DFT results

Al₅Ti (Amm2) was studied in DFT-r2SCAN, where its volume per atom equals 15.9 Å3/atom.
Within r²SCAN+D3(BJ), NbSeS (Pm) is found to have a volume per atom of 21.0 Å3/atom.
Within DFT-PBEsol, ScNi (Pm-3m) is found to have a volume per atom of 15.2 Å3/atom. Measurements on it find a volume of 15.94 Å³/atom (diffraction).
Within r²SCAN+rVV10, CaF2-type CoSi₂ is found to have a volume per atom of 12.5 Å3/atom. In experiments on it, the volume is 12.87 Å³/atom (diffraction).
Within PET-OMAD-S (machine-learned potential), SrCaBi2B2S8 (Cm) (remark: doubtful: it relaxed to a cell whose proportions differ from the given one's by over 8%) is found to have a volume per atom of 22.3 Å3/atom.
Within HSE12, MgZn4Se2Te3 (R3m) is found to have a volume per atom of 27.3 Å3/atom.
Within DFT-PBEsol, Sb₂Al₂N₃P (P3m1) is found to have a volume per atom of 15.1 Å3/atom.
Within BEEF-vdW, HfSn2Te6 (P-3m1) is found to have a volume per atom of 34.4 Å3/atom.
ordered TaW₀.₅Mo₀.₅ (P4/mmm) was studied in DFT-HSE06, where its volume per atom equals 16.6 Å3/atom.
Al₃LiY₃Ge₂ (P6̄2m) was studied in optB88-vdW, where its volume per atom equals 20.2 Å3/atom.
Within DFT-r2SCAN, Ca4Zn3HgAs4 (P1) is found to have a volume per atom of 23.5 Å3/atom.
LaFeCo2 (C2/m) was studied in DFT-r2SCAN, where its volume per atom equals 18.4 Å3/atom.
Within OFR2, MgTi2Sn (P4/mmm) is found to have a volume per atom of 18.3 Å3/atom.
ordered Ga₀.₆In₀.₄As₀.₈Sb₀.₂ (Imm2) was studied in DFT-PBEsol, where its volume per atom equals 26.0 Å3/atom.
Bi₃Cd₂Mg₂K (R3̄m) was studied in DFT-r2SCAN, where its volume per atom equals 32.6 Å3/atom.
Within DFT-r2SCAN, RbF2 (I4/mmm) is found to have a volume per atom of 18.7 Å3/atom.
NaBC (P63/mmc) (-3% biaxial strain in the (0001) plane) was studied in DFT-r2SCAN, where its volume per atom equals 8.9 Å3/atom.
MgGeZn₃O₅ (Imm2) was studied in SevenNet-l3i5 (machine-learned potential), where its volume per atom equals 13.3 Å3/atom.
Within HISS+SOC, Na2ThSnS4 (P2/m) is found to have a volume per atom of 24.6 Å3/atom.
Within r²SCAN+D4, Ga5N3As2 (R3m) is found to have a volume per atom of 15.3 Å3/atom.
B4PAsSb2 (Amm2) (+0.75% biaxial strain in the (010) plane) was studied in PET-MAD-S 1.6+D3(BJ) (machine-learned potential), where its volume per atom equals 15.2 Å3/atom.
Within DFT-PBEsol, Rb2Na2Mg3ZnAs4 (Fmm2) is found to have a volume per atom of 25.8 Å3/atom.
Pb2Sn2ZnTe5 (P3m1) was studied in r²SCAN+SOC, where its volume per atom equals 33.5 Å3/atom.
Within PET-OMAD-S (machine-learned potential), CuSi₂P₃ (Imm2) (at 9 GPa) is found to have a volume per atom of 16.4 Å3/atom.
Within DFT-HSE06, Al₅NiY₃ (P6̄2m) is found to have a volume per atom of 20.0 Å3/atom.
Within DFT-r2SCAN, In₃Co₃Ir₃Hf₂Lu (Imm2) (remark: not the ground state) is found to have a volume per atom of 16.5 Å3/atom.
Sn₂CdPbTe₄ (P2/m) was studied in DFT (LDA), where its volume per atom equals 30.0 Å3/atom.
α-BeO was studied in PET-OMat-S+D3(BJ) (machine-learned potential), where its volume per atom equals 6.9 Å3/atom. Experimentally, it has a volume of 6.90 Å³/atom (diffraction).
MnLaBaO₄ (I4mm) was studied in DFT-r2SCAN, where its volume per atom equals 14.4 Å3/atom.
LaSrPS (R3m) was studied in DFT-PBEsol, where its volume per atom equals 27.0 Å3/atom.
CuCsPo (P4/nmm) was studied in r²SCAN+D3(BJ)-ATM, where its volume per atom equals 33.7 Å3/atom.
Within DFT-PBEsol, ordered Mg₀.₅Zn₀.₅O (P4̄m2) (at 5 GPa) is found to have a volume per atom of 11.4 Å3/atom.